Calculated properties

RbNa2AgO2 (space group Pnnm), in the RbNa2AuO2 lattice / MACE-MPA-0 (machine-learned potential) (remark: without LO-TO splitting) / highest Γ-point phonon frequency: 527 cm⁻¹
Sc2InN3 (space group P2_1/m) / DFT-PBEsol (remark: without LO-TO splitting) / highest Γ-point phonon frequency: 623 cm⁻¹
La2Ge2Te (space group R-3m) / DFT-r2SCAN (remark: without LO-TO splitting) / highest Γ-point phonon frequency: 161 cm⁻¹
CsBr (space group P6_3/mmc), initial space group P63/mmc / PET-OMAD-S (machine-learned potential) (remark: without LO-TO splitting) / highest Γ-point phonon frequency: 89 cm⁻¹; vs observed: CsBr (Pm-3m): highest zone-centre phonon = 76.39 cm⁻¹ (measured phonon dispersion)
Rb2LiIrO6 (space group Fm-3m) / SevenNet-0 (machine-learned potential) (remark: without LO-TO splitting) / highest Γ-point phonon frequency: 717 cm⁻¹
TaCo2Ga (space group Fm-3m), -3.6% biaxial strain in the (001) plane, other dimensions held / DFT-r2SCAN (remark: without LO-TO splitting) / highest Γ-point phonon frequency: 271 cm⁻¹
Ba4MgSn (space group P4/mmm) / DFT-HSE06 (remark: without LO-TO splitting) / highest Γ-point phonon frequency: 159 cm⁻¹
Au2Cu2SnSb (space group I4mm) / MACE-MPA-0 (machine-learned potential) (remark: without LO-TO splitting) / highest Γ-point phonon frequency: 152 cm⁻¹
Ga4Te3Se3 (space group P1), at 6 GPa / DFT-r2SCAN (remark: without LO-TO splitting) / highest Γ-point phonon frequency: 293 cm⁻¹
Si3GeC6 (space group Cm), +0.75% equibiaxial strain in (100) / DFT-PBEsol (remark: without LO-TO splitting) / highest Γ-point phonon frequency: 939 cm⁻¹
CuScO2 (space group Pna2_1) / DFT-r2SCAN (remark: without LO-TO splitting) / highest Γ-point phonon frequency: 627 cm⁻¹
MnRu4Ga3 (space group R-3m), in the MnCo4Ga3 lattice / DFT-PBEsol (remark: without LO-TO splitting) / highest Γ-point phonon frequency: 327 cm⁻¹
TiMo3 (space group Fm-3m) / PET-OMAD-S (machine-learned potential) (remark: without LO-TO splitting) / highest Γ-point phonon frequency: 288 cm⁻¹
NbWSSe3 (space group P3m1), +0.8% equibiaxial strain in (0001) / GFN1-xTB (tight binding) (remark: doubtful: it relaxed to a cell whose proportions differ from the given one's by over 8%; without LO-TO splitting) / highest Γ-point phonon frequency: 322 cm⁻¹
Sc2InAlN4 (space group P4mm) / PET-OMat-S (machine-learned potential) (remark: without LO-TO splitting) / highest Γ-point phonon frequency: 725 cm⁻¹
ZrCu2Zn (space group Fm-3m) / PET-OMAD-S (machine-learned potential) (remark: without LO-TO splitting) / highest Γ-point phonon frequency: 224 cm⁻¹
ScRhGaAl4 (space group P4/mmm) / DFT-HSE06 (remark: without LO-TO splitting) / highest Γ-point phonon frequency: 364 cm⁻¹
Hg2SeS (space group C2/m), on the lattice of Pb2SeS / PET-OMat-S (machine-learned potential) (remark: without LO-TO splitting) / highest Γ-point phonon frequency: 322 cm⁻¹
K5H4F (space group R-3m), +2.4% [0001]/[11-20] shear strain / SevenNet-0 (machine-learned potential) (remark: without LO-TO splitting) / highest Γ-point phonon frequency: 687 cm⁻¹
Be2HgZnS4 (space group Cm), in the Be2HgZnSe4 lattice / DFT-PBEsol (remark: without LO-TO splitting) / highest Γ-point phonon frequency: 485 cm⁻¹
AlVO4 (space group Cmcm) / PET-OMAD-S (machine-learned potential) (remark: without LO-TO splitting) / highest Γ-point phonon frequency: 971 cm⁻¹
NaCrTiS4 (space group Cm), under an applied pressure of 10 GPa / DFT-HSE06 (remark: without LO-TO splitting) / highest Γ-point phonon frequency: 446 cm⁻¹
MgZn3S2Se2 (space group Pm) / DFT-r2SCAN (remark: without LO-TO splitting) / highest Γ-point phonon frequency: 350 cm⁻¹
MoW2Ru9 (space group P-3m1) / DFT-r2SCAN (remark: without LO-TO splitting) / highest Γ-point phonon frequency: 235 cm⁻¹
Pb4S2SeTe (space group C2/m) / PET-OMat-S (machine-learned potential) (remark: without LO-TO splitting) / highest Γ-point phonon frequency: 174 cm⁻¹
Ba4BiAsO8 (space group Cmmm), under uniaxial strain of -0.75% in the [100] direction / MACE-MPA-0 (machine-learned potential) (remark: without LO-TO splitting) / highest Γ-point phonon frequency: 611 cm⁻¹
wurtzite ZnO (space group P6_3mc), +1.5% [1-100]/[11-20] shear strain / DFT-r2SCAN (remark: without LO-TO splitting) / highest Γ-point phonon frequency: 544 cm⁻¹; vs observed: ZnO (P63mc): highest zone-centre phonon = 552 cm⁻¹ (the silent B1 mode, at 10 K, by inelastic neutron scattering, on a single crystal)
LiInGeF6 (space group P312) / LC-ωPBE (remark: without LO-TO splitting) / highest Γ-point phonon frequency: 622 cm⁻¹
CdO (space group I4/m), +1.2% uniaxial strain along [100] / PET-OMAD-S (machine-learned potential) (remark: without LO-TO splitting) / highest Γ-point phonon frequency: 526 cm⁻¹; vs observed: unstrained CdO (rocksalt, Fm-3m): highest zone-centre phonon = 262 cm⁻¹ (infrared measurements)
Sr2Mg3O5 (space group Immm), under uniaxial strain of +0.8% in the [001] direction / DFT-PBEsol (remark: without LO-TO splitting) / highest Γ-point phonon frequency: 577 cm⁻¹
MgHgS2 (space group C2/m) / PET-MAD-S 1.6 (machine-learned potential) (remark: without LO-TO splitting) / highest Γ-point phonon frequency: 377 cm⁻¹
Ti2MoC2Si (space group P3m1) / PET-MAD-S 1.6 (machine-learned potential) (remark: without LO-TO splitting) / highest Γ-point phonon frequency: 641 cm⁻¹